Simulation summary

formula; space group; experiment; method; cell volume per atom [Å³ per atom]
rhombohedral perovskite LaCuO3; -; volume 11.54 Å³/atom (diffraction); BEEF-vdW; 12.1
FeAl6Si2; P-62m; -; MACE-MPA-0 (machine-learned potential); 15.0
CaY2Ag6; P6/mmm; -; r2SCAN meta-GGA; 22.2
Sr3CaZr4O12; P-42m; -; rigid-ion Morse (force field); 13.9
PuAs; Fm-3m; -; HSE12s; 26.1
La4NiPd3Zn2; Cm; -; HSE06 hybrid DFT; 22.5
Ag4Au5Cu6; R3; -; r2SCAN-L; 16.9
Cu2AgAl3; P4/mmm; -; r2SCAN meta-GGA; 14.2
Zn4S3Se; Cm; -; SevenNet-0 (machine-learned potential); 21.1
NiSn4; Ccce; -; r2SCAN meta-GGA; 22.8
CdSn4Te5; I4/mmm; -; r2SCAN meta-GGA; 31.4
silver lanthanum tungstate; I-4; -; HSE06 hybrid DFT; 14.3